DFT results

crystal; symmetry; system; experiment; method; calculated band gap Eg [eV]
LiAgGa2S4; I-42m; -; -; mBEEF; 2.0
diamond cubic elemental silicon; -; -; band gap = 1.12 eV (diamond structure); TASK; 1.0
ZnBiO2I; I4mm; -; -; DFT-HSE06; 2.4
Ta4Mo; R-3m; uniaxial [11-20] strain of +1.5%; -; DFT-r2SCAN; 0.0
Li2CaSiS4; I-42m; -; -; TASK; 4.0
Ca2MgTe3; P-3m1; -; -; PBE0-1/3; 3.6
Sr2GeSe3; P-3m1; -; -; DFT-HSE06; 2.1
SrFe2Sb2; P-3m1; on the lattice of SrMn2Sb2; -; PBEsol+SOC; 0.0
TaSe2 (tantalum(IV) selenide); R-3m; uniaxial [11-20] strain of -2.25%; unstrained TaSe2 (P63/mmc): band gap = 0 eV (a metal, no gap); DFT (LDA); 0.0
WMo2STe3Se2; Cm; biaxially strained by -3% in the (001) plane; -; DFT-HSE06; 1.3
InGa2P3; P3m1; -; -; DFT-HSE06; 1.9
V2PdAgS4; P-3m1; -; -; PBEsol+DMFT; 0.0
BaMgPd2Al2; P-3m1; -; -; DFT-PBEsol; 0.0
TaMoAs2; Imm2; biaxially strained by -1% in the (100) plane; -; DFT-HSE06; 0.0
ScHBrI; P6_3mc; at the lattice parameters of YHBrI; -; DD-PBE0; 3.5
YScCu2O2Te2; P4mm; -; -; DFT-r2SCAN; 0.7
Cu4Zn2Si2Se5S3; P1; +2.25% shear strain between [001] and [100]; -; DFT-r2SCAN; 1.3
FeMn; Pm-3m; -; -; GW (G0W0 from PBE); 0.0
MgSe (magnesium selenide); R3m; uniaxial [1-100] strain of +1%; unstrained MgSe (zincblende, F-43m): band gap = 4.0 eV; revTPSS; 2.9
ordered AlP0.5Sb0.5; R3m; -; -; DFT (LDA); 0.3
Y2Si2O7 (YPS); C2/m; at the lattice parameters of Sc2Si2O7; -; DFT-HSE06; 7.0
NaLi2N; I-4m2; -; -; CAM-B3LYP; 3.6
Fr3OI; P6_3/mmc; -; -; DFT-r2SCAN; 1.7
CuTlGeS4; I-4; -; -; DFT-HSE06; 1.6
BeHgS2; P-4m2; -0.75% uniaxial strain along [001]; -; DD-RSH-CAM; 2.3
ordered Ba0.5Sr0.5PbO3; I-42m; -; -; AM05; 0.2
MnAuGa; P6_3/mmc; -; -; DFT-PBEsol; 0.0
MgCdZn4O6; P3m1; -; -; DD-r2SCANH; 2.5
KAg2YCl6; R-3; -; -; TM; 3.3
Cu2CdGeSe3S; P1; -; -; r2SCANh; 1.0
B2NP; I-42d; biaxially strained by -1.2% in the (001) plane; -; B3PW91; 3.7
HfAu; Pmma; -; -; vdW-DF3-opt1; 0.0